Simulation summary

trigonal MnN<sub>2</sub>Sn [P3m1], (0001)-plane biaxial strain: +1.5% by rev-vdW-DF2 -> volume per atom 15.1 Å³/atom
rhombohedral InNaSe<sub>2</sub> [R-3m], +1.2% axial strain in the [1-100] direction by PET-OMat-S+D3(BJ) (machine-learned potential) -> volume per atom 23.8 Å³/atom [measured: unstrained InNaSe2 (R-3m): volume = 23.79 Å³/atom (diffraction)]
trigonal CMo<sub>4</sub>N<sub>5</sub>Ta<sub>2</sub> [P3m1] by PET-OMat-S (machine-learned potential) -> volume per atom 10.4 Å³/atom
PdHgPb4 [I422], -1% uniaxial strain along [001] by AM05 -> volume per atom 25.5 Å³/atom
orthorhombic O<sub>8</sub>Ti<sub>3</sub>W [Cmmm] by revPBE -> volume per atom 11.1 Å³/atom
monoclinic O<sub>4</sub>TiV [Pc] by DFT-PBEsol -> volume per atom 10.1 Å³/atom
tetragonal CrNbO<sub>4</sub> [I-4m2], (110)-plane biaxial strain: +1% by DFT-r2SCAN -> volume per atom 12.1 Å³/atom
trigonal ordered Ga<sub>0.5</sub>Al<sub>0.5</sub>P<sub>0.5</sub>As<sub>0.5</sub> [P3m1], (0001)-plane biaxial strain: -1% by DFT (LDA) -> volume per atom 20.9 Å³/atom